Ruddlesden-Popper Sr2TiO4 [I4/mmm], +1.5% biaxial strain in the (100) plane / PET-MAD-S 1.6+D3(BJ) (machine-learned potential) / lowest optical phonon at the zone centre (negative if imaginary): 86.63 cm⁻¹
HfNb2Mo3N6 [No. 187], P-6m2 order with 17% unlike pairs / PET-OMAD-S (machine-learned potential) / formation energy: -0.93 eV per atom
RePt2Ni [No. 123], on the lattice of FePt2Ni / PBE / net magnetic moment: 0.00 μB per atom
LiBiO2 [R-3m] / SevenNet-l3i5 (machine-learned potential) / bulk modulus: 75 GPa
GdCu8P4 [No. 87] / PBE+U / lattice constant a: 9.902 Å / lattice constant c: 3.828 Å
Fe2CoNi [No. 47], -0.5% uniaxial strain along [010] / PBEsol / volume: 10.9 Å³ per atom
Cd2SeS [No. 115] / PBE / calculated band gap: 0.70 eV
Ru7Co [Pmmm] / LDA / density of states within about 0.2 eV of the Fermi level: 1.231 states/eV per atom / largest spin moment on one atom: 0.000 μB
CaF2-type CoSi2, at 5 GPa / r2SCAN / volume: 12.2 Å³ per atom [lab value: CoSi2 (Fm-3m) at ambient pressure: volume 12.87 Å³/atom (diffraction)]
Mo3ReS8 [Pmm2], -1.6% biaxial strain in the (010) plane / LDA / density of states within about 0.4 eV of the Fermi level: 0.239 states/eV per atom
GaAlNP [No. 156] / r2SCAN / elastic constant C44: 55.35 GPa
PbIrPAs [No. 156], +2% biaxial strain in the (0001) plane / r2SCAN / density of states within about 0.2 eV of the Fermi level: 0.408 states/eV per atom / mean Fermi velocity: 6.364 10⁵ m/s / energy relative to the unstrained cell: 10.10 meV/atom / mean in-plane stress, positive in tension: 3.166 GPa
CuYS2 [No. 62], on the lattice of CuSbS2 / HSE06 / calculated band gap: 1.83 eV
cotunnite-type BaI2 / PBE / calculated smallest direct gap: 3.523 eV
MgCoO2 [No. 156] / r2SCAN (remark: not the ground state) / net magnetic moment: 0.75 μB per atom
W2Ta2S3Se5 [No. 156] / PBE+D3(BJ) / density: 8.604 g/cm³ / mean distance to the nearest neighbour: 2.511 Å / lattice constant a: 3.302 Å / lattice constant c: 24.95 Å / mean distance from the Ta site to its 6 nearest neighbours: 2.544 Å
Tb3Fe4Pb4 [Immm] / PBE / volume: 22.2 Å³ per atom
WNbCo6 [P4/mmm], +3.6% biaxial strain in the (001) plane, other dimensions held / PBEsol / density of states within about 0.2 eV of the Fermi level: 1.093 states/eV per atom / energy relative to the unstrained cell: 52.54 meV/atom / mean in-plane stress, positive in tension: 19.15 GPa
IrPd3GeSi3 [No. 6] / PBEsol / density of states within about 0.2 eV of the Fermi level: 0.233 states/eV per atom
Hf2Mo2CN [Cmmm], +2% biaxial strain in the (010) plane / PBEsol / longest distance from Mo to its first shell of neighbours: 2.135 Å / strain normal to the (010) plane: -1.683 %
SnGeS2, sheet / HSE06@PBE / ionization potential: 5.07 eV
Cu2Al3 [No. 164] / PBE / lowest optical phonon at the zone centre (negative if imaginary): 116.8 cm⁻¹
GaB2N2Sb [No. 156] / PBEsol / formation energy: 0.26 eV per atom
K2SeO [No. 186] / PBE0@PBE / calculated smallest direct gap: 2.953 eV
ZrNbSi4 [No. 22] / revPBE (remark: doubtful: it includes the strain energy of another functional's geometry) / formation energy: -0.53 eV per atom
Na2As2SnS6 [P-3] / PBEsol / static dielectric constant: 15.1
MgZn3O4 [No. 38], +2% uniaxial strain along [100] / PBEsol / volume: 12.4 Å³ per atom
Pd6Ge2Si [P-6], +0.5% biaxial strain in the (0001) plane / r2SCAN / volume: 14.9 Å³ per atom
Pb2MgS3 [P-3m1] / PBE / formation energy: -0.79 eV per atom
WMo3S8 [No. 44], +2.4% biaxial strain in the (010) plane, other dimensions held / LDA / hole mass (harmonic mean over directions): 0.606 m_e
lepidocrocite (HFeO2) [No. 63], at 10 GPa / PET-OMat-S (machine-learned potential) (remark: not the ground state; doubtful: the cell's symmetry or starting geometry may have kept it from a lower structure) / volume: 8.5 Å³ per atom [lab value: HFeO2 (Cmcm) at ambient pressure: volume 9.26 Å³/atom (diffraction)]
Ga2PAs [No. 8], -1.6% uniaxial strain along [001] / PBEsol / lattice constant a: 14.63 Å / lattice constant b: 3.924 Å / lattice constant c: 9.190 Å / density: 4.813 g/cm³ / mean distance to the nearest neighbour: 2.371 Å / shortest distance from Ga to its first shell of neighbours: 2.342 Å